Simulation summary

DFT-PBEsol predicts that Zr2NbN3 in P-3m1, #164 has a lattice constant a of 3.183 Å, a lattice constant c of 7.750 Å, a density of 7.749 g/cm³, a mean distance to the nearest neighbour of 2.237 Å and a shortest distance between two atoms of 2.216 Å.
DFT-PBEsol predicts that Fe6AlInC2 in Fm-3m, #225 has a lattice constant a of 7.521 Å.
DFT-PBE gives HgZnTe2 in P3m1, #156 a lattice constant a of 4.525 Å and a lattice constant c of 7.471 Å.
DFT-PBEsol predicts that a Cl_{S} center in pyrite-type CdS2 (6.25% Cl) has a lattice constant a of 6.304 Å, a mean distance from the doped site to its nearest neighbour of 2.638 Å and a change in volume per atom of 0.845 %.
DFT-PBE predicts that Zr3CN2 in P-3m1, #164 has a lattice constant a of 3.274 Å and a lattice constant c of 8.005 Å.
DFT-r2SCAN predicts that SC16 gallium arsenide has a lattice constant a of 6.961 Å, a density of 5.696 g/cm³, a mean distance to the nearest neighbour of 2.415 Å and a shortest distance between two atoms of 2.415 Å. Experimentally, GaAs (zincblende, F-43m) has a density of 5.31 g/cm³ (300 K).
DFT-PBEsol gives potassium tetraselenoantimonate in R3c, #161 a lattice constant a of 11.45 Å and a lattice constant c of 13.32 Å. Experimentally, K3SbSe4 (R3c) has a = 11.375, c = 13.596 Å (diffraction).
DFT-PBEsol predicts that a Si_{Ga} center (site 1 of 2) in AlGa3P4 in P-42m, #111 (under +2.4% of biaxial strain in the (001) plane, 8.33% Si) has a lattice constant a of 5.576 Å, a lattice constant c of 5.243 Å, a mean distance from the doped site to its 4 nearest neighbours of 2.294 Å and a change in volume per atom of -1.416 %.